Calculated properties

PBE predicts that boron phosphide (Fm-3m) has a density of states within about 0.2 eV of the Fermi level of 0.380 states/eV per atom and a mean Fermi velocity of 11.02 10⁵ m/s.

optB88-vdW predicts that bcc metallic lithium (ε_biax = -3% in the (001) plane) has a density of states within about 0.2 eV of the Fermi level of 0.489 states/eV per atom, a mean Fermi velocity of 8.200 10⁵ m/s, a Drude plasma energy (mean over directions) of 6.721 eV, a Drude plasma energy (in the basal plane) of 6.735 eV, a Drude plasma energy (along c) of 6.694 eV and a resistivity times mean free path, ρλ (mean over directions) of 9.324 10⁻¹⁶ Ω m². In the lab, unstrained Li (Im-3m) shows a plasma energy of 6.4 eV (by fitting optical data).

PBE gives face-centered cubic gold a density of states within about 0.2 eV of the Fermi level of 0.292 states/eV per atom, a mean Fermi velocity of 13.27 10⁵ m/s, a shear modulus (Hill average) of 18.49 GPa, a Young's modulus (Hill average) of 53.13 GPa, an elastic constant C11 of 154.8 GPa and an elastic constant C12 of 133.1 GPa. Experimentally, it has a shear modulus of 28 GPa (hard), a Young's modulus of 77 GPa (293 K), a C11 of 186 GPa (fcc) and a C12 of 161 GPa.

PBE gives TaTiC2 (P-4m2) a density of states within about 0.2 eV of the Fermi level of 0.363 states/eV per atom and a mean Fermi velocity of 5.364 10⁵ m/s.

PBEsol predicts that Ti2WRu3 (P4/mmm) has a density of states within about 0.2 eV of the Fermi level of 0.638 states/eV per atom, a shear modulus (Hill average) of 114.0 GPa, a Young's modulus (Hill average) of 299.0 GPa, an elastic constant C11 of 450.3 GPa, an elastic constant C12 of 146.9 GPa and an elastic constant C13 of 199.4 GPa.

r2SCAN gives V3NbN4 (P4/mmm) a density of states within about 0.2 eV of the Fermi level of 0.769 states/eV per atom.

PBEsol predicts that TiAgIrAl (F-43m) has a density of states within about 0.2 eV of the Fermi level of 0.854 states/eV per atom, a mean Fermi velocity of 2.751 10⁵ m/s, a shear modulus (Hill average) of 43.30 GPa, a Young's modulus (Hill average) of 120.5 GPa, an elastic constant C11 of 206.8 GPa and an elastic constant C12 of 175.0 GPa.

PBEsol predicts that Pt2In3 (P-3m1) has a density of states within about 0.2 eV of the Fermi level of 0.225 states/eV per atom, a Drude plasma energy (mean over directions) of 5.234 eV, a Drude plasma energy (in the basal plane) of 5.716 eV, a Drude plasma energy (along c) of 4.105 eV, a resistivity times mean free path, ρλ (mean over directions) of 18.37 10⁻¹⁶ Ω m² and a resistivity times mean free path, ρλ (in the basal plane) of 15.67 10⁻¹⁶ Ω m².

PBEsol predicts that ScH2 (Fm-3m) (on the lattice of TiH2) has a density of states within about 0.2 eV of the Fermi level of 0.189 states/eV per atom and a mean Fermi velocity of 6.541 10⁵ m/s.

r2SCAN predicts that α-scandium (at a pressure of 2 GPa) has a density of states within about 0.2 eV of the Fermi level of 1.743 states/eV per atom and a mean Fermi velocity of 2.638 10⁵ m/s.

PBEsol predicts that W3Mo2 (I4/mmm) has a density of states within about 0.2 eV of the Fermi level of 0.507 states/eV per atom, a Drude plasma energy (mean over directions) of 7.822 eV, a Drude plasma energy (in the basal plane) of 7.895 eV, a Drude plasma energy (along c) of 7.675 eV, a resistivity times mean free path, ρλ (mean over directions) of 7.352 10⁻¹⁶ Ω m² and a resistivity times mean free path, ρλ (in the basal plane) of 7.263 10⁻¹⁶ Ω m².

PBEsol gives L21 HfPd2Al (at a pressure of 16 GPa) a density of states within about 0.2 eV of the Fermi level of 0.561 states/eV per atom and a mean Fermi velocity of 4.648 10⁵ m/s.